{"formula": "trigonal MgAg₂ZnGa", "sg": "No. 156", "xc": "r²SCAN", "n(Ag 4d) per atom summed over filled states": 9.8, "centre of gravity of the occupied Ag 4d states with respect to the Fermi energy [eV]": -5.60, "n(Zn 3d) per atom summed over filled states": 10, "centre of gravity of the occupied Zn 3d states with respect to the Fermi energy [eV]": -7.41, "n(Ga 4s) per atom summed over filled states": 1.5, "centre of gravity of the occupied Ga 4s states with respect to the Fermi energy [eV]": -6.25}
{"formula": "CrVO4-type InPO4", "sg": "Cmcm", "expt.": "band gap = 4.5 eV (orthorhombic)", "xc": "GW (G₀W₀@r²SCAN)", "theoretical smallest direct band-gap energy Eg,dir [eV]": 5.94, "quasiparticle renormalization factor Z at the VBM": 0.80, "Z factor at the conduction band edge": 0.86, "theoretical SOC-corrected band gap [eV]": 5.65, "theoretical minimum direct band gap with spin-orbit coupling [eV]": 5.94}
{"formula": "Mg3AuGa3Ge2", "sg": "P-62m", "xc": "r²SCAN", "formation energy from the elements [eV atom⁻¹]": -0.23}
{"formula": "monoclinic C₁₂H₁₂Cu₂O₄S₄", "sg": "No. 14", "expt.": "volume = 11.95 Å³/atom (100 K, diffraction)", "xc": "r²SCAN+rVV10", "volume [Å³ per atom]": 11.5}
{"formula": "monoclinic Zr₃Pd₇Si₄", "sg": "No. 12", "xc": "r²SCAN", "real part of the dielectric function at 633 nm": 3.5, "Im(ε) at 633 nm": 21}
{"formula": "orthorhombic YAuTe₂", "sg": "No. 46", "xc": "r²SCAN+rVV10", "theoretical minimum direct band gap with spin-orbit coupling [eV]": 0.46}
{"formula": "MnPt14Cu", "sg": "P4/mmm", "xc": "r²SCAN", "n(Mn 3d) per atom summed over filled states": 5.5, "centre of gravity of the occupied Mn 3d states with respect to the Fermi energy [eV]": -2.88, "n(Pt 5d) per atom summed over filled states": 9.0, "centre of gravity of the occupied Pt 5d states with respect to the Fermi energy [eV]": -3.41, "n(Cu 3d) per atom summed over filled states": 9.7, "centre of gravity of the occupied Cu 3d states with respect to the Fermi energy [eV]": -2.25}
{"formula": "tetragonal Ag₂ZnGeTe₄", "sg": "No. 121", "xc": "HSE06", "theoretical E_gap [eV]": 0.34}
{"formula": "rhombohedral Zr₃Al₄C₆", "sg": "No. 166", "xc": "r²SCAN", "n(Zr 4d) per atom summed over filled states": 2.7, "n(Al 3p) per atom summed over filled states": 1.5, "n(C 2p) per atom summed over filled states": 3.6, "centre of gravity of the occupied C 2p states with respect to the Fermi energy [eV]": -2.68}
{"formula": "HfTi2TaN4", "sg": "P2/m", "xc": "r²SCAN", "DOS at EF with SOC [per eV per atom]": 0.41, "E_coh with spin-orbit coupling [eV atom⁻¹]": 6.93}
{"formula": "monoclinic EuZrI₆", "sg": "No. 15", "case": "Eu-151 Mossbauer data", "xc": "r²SCAN+rVV10", "δ(Eu) relative to EuF₃ [mm/s]": -11.2, "eQV_zz(Eu) [mm/s]": 3.22, "Vzz at the Eu nucleus [×10²¹ V/m²]": 2.56, "Eu-site field-gradient asymmetry parameter": 0.47}
{"formula": "orthorhombic Ca₂PtCuAl₄", "sg": "No. 38", "xc": "r²SCAN", "ε2 at 0.5 eV excluding the intraband (Drude) term": 70, "ε2 at 0.75 eV excluding the intraband (Drude) term": 35, "ε2 at 1 eV excluding the intraband (Drude) term": 25, "ε2 at 1.25 eV excluding the intraband (Drude) term": 17, "ε2 at 1.5 eV excluding the intraband (Drude) term": 18, "ε2 at 2 eV excluding the intraband (Drude) term": 14}
{"formula": "rhombohedral Ni₆Au₂NS", "sg": "No. 166", "xc": "r²SCAN", "magnitude of the N quadrupole coupling constant [MHz]": 0.743, "highest ν_NQR(N) [MHz]": 0.557, "Vzz at the S nucleus [×10²¹ V/m²]": -2.22, "S-site field-gradient asymmetry parameter": 0.00, "magnitude of the S quadrupole coupling constant [MHz]": 3.73, "highest ν_NQR(S) [MHz]": 1.87}
{"formula": "hexagonal Nb₂CoGa₃", "sg": "No. 194", "xc": "r²SCAN", "formation energy from the elements [eV atom⁻¹]": -0.39}
{"formula": "L12 NbZn3", "sg": "Pm-3m", "xc": "r²SCAN", "shear modulus of elasticity [GPa]": 80.9, "Young's modulus (Y) [GPa]": 203, "Poisson ratio": 0.25, "density [g/cc]": 8.08, "bulk modulus of elasticity [GPa]": 137, "elastic anisotropy index Aᵁ": 0.31}
{"formula": "tetragonal Li₄CoH₆", "sg": "No. 128", "xc": "r²SCAN", "closest Co–H contact distance [Å]": 1.59, "closest Li–H contact distance [Å]": 2.03}